Computed values

Formula & Symmetry & System & Functional & Remark & Result & observed \\
\hline
Ni3Sb & Pm-3m, cubic & - & PBEsol & - & average volume per atom 12.5 Å³/atom & Ni3Sb (Pmmn): volume = 13.02 Å³/atom (diffraction) \\
InAl2NP2 & Imm2, orthorhombic & - & PBEsol & - & computed minimum direct energy gap 0.843 eV & - \\
ordered Si4Sn0.5Ge0.5C3 & Pm, monoclinic & - & r2SCAN & - & average volume per atom 12.7 Å³/atom & - \\
Cr6RuPd & Pm-3, cubic & - & r2SCAN & - & DOS near E_F (about ±0.4 eV) 1.241 states/eV per atom & - \\
Au6CuAl2 & Fmmm, orthorhombic & (001) slab, 6.2 Å thick film & HSE06 & doubtful: it includes the strain energy of another functional's geometry & γ_surf 1.03 J m-2 & - \\
Pd2AuSnSb & P3m1, trigonal & - & mBEEF & - & DOS near E_F (about ±0.4 eV) 0.384 states/eV per atom & - \\
Mg7Sn & I4/mmm, tetragonal & point defect Bi_Sn, 1/9 substitution & r2SCAN & - & DOS near E_F (about ±0.4 eV) 0.370 states/eV per atom & - \\
ScSeCl & Pmmn & sheet, 2 layers & rVV10 & - & electron effective mass 2.87 m_e & - \\
Zr6AlAs2 & P-62m, hexagonal & (10-10) slab, 6.3 Å thick film & r2SCAN & - & average distance from each atom to its closest neighbor 2.757 angstrom; distance between the top and bottom atomic planes of the slab 4.605 angstrom; smallest interatomic separation 2.720 angstrom & - \\
SrIrNi & Imma & - & PBEsol & - & DOS near E_F (about ±0.4 eV) 0.780 states/eV per atom & - \\
Fe2PtNi4 & Cm & - & r2SCAN & - & smallest interatomic separation 2.444 angstrom & - \\
MoSeTe & P63mc, hexagonal & point defect Sb_Te, 12.5% Sb doping & HSE06 & doubtful & computed maximum gap around the Fermi energy 0.539 eV & - \\
Nb2MoAl12 & Cm & - & WC & doubtful: it includes the strain energy of another functional's geometry & mixing energy relative to MoAl4 and NbAl4 in the Cm structure 6.588 meV atom⁻¹ & - \\
NbRu2Al & Fm-3m & - & mBEEF & - & DOS near E_F (about ±0.4 eV) 0.063 states/eV per atom & - \\
ordered InP0.25As0.25Sb0.5 & I-42m, tetragonal & - & PBE0 & - & computed maximum gap around the Fermi energy 0.873 eV; computed gap between the highest occupied and lowest unoccupied levels 0.873 eV & - \\
BaCu2Sb2 & P4/nmm, tetragonal & (100) slab, 6.9 Å thick film & HSE06 & - & DOS near E_F (about ±0.2 eV) 0.355 states/eV per atom & - \\
Ta2ZnBr2Cl4 & C2/m, monoclinic & - & r2SCAN+D3(BJ) & - & mixing energy relative to Ta2ZnBr6 and Ta2ZnCl6 in the C2/m structure 13.52 meV atom⁻¹ & - \\
CaZn2 & P63/mmc, hexagonal & point defect Ga_Zn (6-fold site), 1/24 substitution & r2SCAN+SOC & - & DOS near E_F (about ±0.4 eV) 0.405 states/eV per atom & - \\
cubic BaZrO3 & Pm-3m & - & r2SCAN0 & - & computed maximum gap around the Fermi energy 5.857 eV; computed gap between the highest occupied and lowest unoccupied levels 5.857 eV & band gap = 5.02 eV (powder, diffuse reflectance) \\
TiCoSi & P-62m & Cd substituting for Si (next to 3 Co and 6 Ti), 1 in 9 & PBEsol & doubtful: the average over energy may be far from the value at the Fermi level itself, and can even change the other way & DOS near E_F (about ±0.4 eV) 0.747 states/eV per atom & - \\
ScRu3Sn2 & P-3m1, trigonal & (10-10) slab, 7.8 Å thick film & PBEsol & - & γ_surf 2.18 J m-2 & - \\
RhPt2Sn4 & R-3m, rhombohedral & (10-11) slab, 10.9 Å thick film & r2SCAN & doubtful & DOS near E_F (about ±0.2 eV) 0.421 states/eV per atom & - \\
SrPdAuAs2 & P4/nmm, tetragonal & (100) slab, 6.7 Å thick film & r2SCAN+rVV10 & - & DOS near E_F (about ±0.2 eV) 0.610 states/eV per atom & - \\
Sc2Mn2CSi2 & I4/mmm & (100) surface, 5.7 Å film & HSE06 & doubtful & electron work function 3.83 eV & - \\
URh2Ge2 & P4/nmm, tetragonal & - & r2SCAN & not the ground state & magnetization M 0.52 Bohr magnetons per atom & - \\
MgGaAlS3Te & P1, triclinic & - & SCAN+rVV10 & - & direction-averaged hole mass m_h (harmonic mean) 1.346 m_e & - \\
ordered Cd0.25Zn0.75S0.25Te0.75 & Pmm2, orthorhombic & point defect Bi_Te (next to 2 Cd and 2 Zn), 1/12 substitution & HSE06 & - & computed maximum gap around the Fermi energy 0.418 eV; computed gap between the highest occupied and lowest unoccupied levels 0.418 eV; net magnetic moment of the simulation cell (spin only) 1 μ_B; max. atomic spin moment m_s 0.259 μ_B & - \\
BrI & Cmcm, orthorhombic & - & mTASK & doubtful & direction-averaged hole mass m_h (harmonic mean) 1.455 m_e & - \\
La4Ag2O & I4/mmm, tetragonal & (001) slab, 15.1 Å thick film & HSEsol & - & computed E_g 0.00 eV & - \\
K8BC7 & P1, triclinic & intermediate pair configuration & CHGNet 0.3.0 (machine-learned potential) & - & pair interaction energy (negative = attractive) 0.084 eV & - \\
TaCl4 & C2/m, monoclinic & point defect Va_Cl (q = 0) (site 1 of 3), cell size N_atoms = 40 & HSE06+D3(BJ) & - & computed gap between the highest occupied and lowest unoccupied levels 1.069 eV; net magnetic moment of the simulation cell (spin only) 1 μ_B; max. atomic spin moment m_s 0.254 μ_B & - \\
CaZnAs & C2/m, monoclinic & - & PET-OMAD-S (machine-learned potential) & - & heat of formation -0.76 eV per atom & - \\